Calculated properties

Task: estimate the Meep, on r²SCAN+rVV10 result for Ba5La3Te8 in R-3m.
Answer: wire-grid polarizer extinction ratio at 365 nm 11.3 dB and transmission of the wire grid at 365 nm 78 %

Q: What does DFT-r2SCAN give for Sc3AlB4 in P-6m2 (spin-orbit: if heavy)?
A: The lowest principal value of ρe-ph at room temperature from r2SCAN with any correction for spin-orbit interaction is 19.47 μΩ·cm, the ρ_max/ρ_min over directions (r2SCAN, SOC-corrected where applicable) is 1.90, the electrical resistivity due to phonon scattering at 77 K in the Ziman approximation, using r2SCAN with any correction for spin-orbit interaction is 3.13 μΩ·cm, the (1/ρ)(dρ/dT) of the phonon-limited resistivity at room temperature in r2SCAN with any SOC correction is 0.410 % per K, the electron Drude lifetime τD at room temperature from r2SCAN, with spin–orbit correction if any is 8.1 fs and the Drude plasma frequency from r2SCAN, SOC-corrected where applicable is 5.11 eV.

Q: What does revTPSS give for Ta2Mo in I4/mmm?
A: The cell volume per atom is 16.8 Å³/atom.

Task: estimate the r²SCAN+U result for CuCrO4 in Cmcm.
Answer: cell volume per atom 11.8 Å³/atom

Task: estimate the DFT-PBEsol result for LaPtIn in P-62m.
Answer: net magnetic moment μ 0.00 Bohr magnetons per atom

Q: What does DFT-r2SCAN give for the (1-10) face of Ni7PdSi8 in P-1 (spin-restricted)?
A: The work function is 4.50 eV.

Q: What does DFT-r2SCAN give for the (01-15) surface of Tm3Rh4Cd in R-3m?
A: The work function is 3.47 eV.

Q: What does DD-r²SCANH with spin-orbit coupling give for Sr2InTaO6 in I4/m?
A: The DD-r2SCANH minimum direct gap minus fundamental gap is 0.02 eV.

Task: estimate the DFT-r2SCAN result for RhAs in Pnma.
Answer: cell volume per atom 15.6 Å³/atom
In the lab, it shows a volume of 15.09 Å³/atom (diffraction).

Task: estimate the r²SCAN, from the optical spectrum result for Mn2FeAl3 in P4/mmm.
Answer: conduction-electron plasma energy 3.80 eV

Task: estimate the r²SCAN+rVV10 result for La3Au3Sb4 in I-43d.
Answer: cell volume per atom 26.2 Å³/atom

Q: What does DFT-HSE06 give for ScGaO3 in P63cm (remark: without LO-TO splitting)?
A: The highest phonon wavenumber at q = 0 (without LO–TO splitting) is 724 cm-1.